Calculated properties

PbSnSTe [I-4m2, tetragonal] / PET-OMat-S (machine-learned potential) (remark: without LO-TO splitting) / highest zone-center phonon frequency: 188 cm-1
In2TeSe [P3m1] / r²SCAN+D3(BJ) / formation energy: -0.54 eV/atom
Ru2BC3 [Fmm2] / HSE12s / calculated band gap: 0.00 eV
CaTlInPbCl6 [R3, rhombohedral], with the lattice vectors of CaTlInPbBr6 / DFT-HSE06 / calculated smallest direct gap: 4.387 eV
Cd2HgSe2Te [P3m1, trigonal] / MACE-MPA-0 (machine-learned potential) / lowest optical phonon at the zone centre (negative if imaginary): 26.39 cm⁻¹
Ba2MgSeO6 [Fm-3m, cubic] / DFT-PBEsol / bulk modulus: 130 GPa
InAl5P5Sb [Cm, monoclinic] / AM05 (remark: doubtful) / mean electron effective mass: 0.33 m_e
InFe5S8 [C2/m, monoclinic] / DFT-PBEsol / net magnetic moment: 0.13 μB/atom
Os2B3 [P63/mmc, hexagonal] / r²SCAN+rVV10 / density of states within about 0.2 eV of the Fermi level: 0.165 states/eV per atom
TaV2Rh3Ni6 [C2/m, monoclinic] / DFT-r2SCAN / volume: 12.2 Å³/atom
LaCoGa6 [P4/mmm, tetragonal] / HSE03 / bulk modulus: 89 GPa
Ge (germanium) [P43212, tetragonal], (100)-plane biaxial strain: +3% / Tersoff (force field) / volume: 22.7 Å³/atom; vs lab value: unstrained Ge (P43212): volume = 20.45 Å³/atom (diffraction)